When SrAuSi (P63/mmc, #194) is calculated with DFT (r2SCAN), the heat of formation is -0.70 eV per atom.
We ran DFT (r2SCAN) on LiCrTe2 (I41/amd) and found that its volume per atom is 23.6 Å³/atom.
When Ce3InH (Pm-3m, #221) is calculated with DFT-PBE, the maximum local moment m_max is 0.86 μ_B, the magnetic polarization J is 0.38 T, the magnitude of the spin polarization at the Fermi level is 28 % and the ferromagnetic stabilization energy relative to the lowest competing magnetic order is 15 meV per magnetic atom.
When SrSmCuSe3 (Cmcm, #63) is calculated with DFT-PBE, the heat of formation is -1.55 eV per atom.
We ran DFT (r2SCAN) on half-Heusler ZrPdGe and found that its heat of formation is -0.85 eV per atom.
We ran HSEsol on rock-salt CaPo and found that its heat of formation is -1.60 eV per atom.
When Mn2SnN4 (Fd-3m, #227) is calculated with DFT (r2SCAN), the heat of formation is -0.29 eV per atom.
We ran DFT (r2SCAN) on Na2Fe(SO4)2 (P-1) and found that its volume per atom is 13.3 Å³/atom.
When Rb9Ni8O17 (Imm2) (compare: mixture) is calculated with PBEsol against the same mixture, the E(compound) − E(competing-phase mixture) in PBEsol is 49 meV/atom.
We ran DFT-PBE on LiFePd6 (Fm-3m, #225) and found that its heat of formation is -0.19 eV per atom.
We ran r2SCAN+U on VO(AsO4) (Cc, #9) (element: Li) and found that its computed energy gap Eg of the lithium-filled host is 1.49 eV.
When NaCaIrH6 (F-43m) is calculated with DFT (r2SCAN), the volume per atom is 10.2 Å³/atom.
As measured, K2HgSnSe4 (I-42m) has a volume of 28.27 Å³/atom (diffraction). We ran r2SCAN+rVV10 on K2HgSnSe4 (I-42m, #121) and found that its volume per atom is 28.0 Å³/atom.
We ran hybrid DFT (HSE06) on CsAuBi (Imma, #74) and found that its computed VBM–CBM gap is 0.00 eV.
When Ca3Cu2Al7 (R-3m, #166) is calculated with DFT (r2SCAN), the volume per atom is 19.1 Å³/atom.
Experiment gives BP (F-43m) a volume of 11.68 Å³/atom (diffraction). We ran hybrid DFT (HSE06) on BP (I-43d, #220) and found that its volume per atom is 11.4 Å³/atom.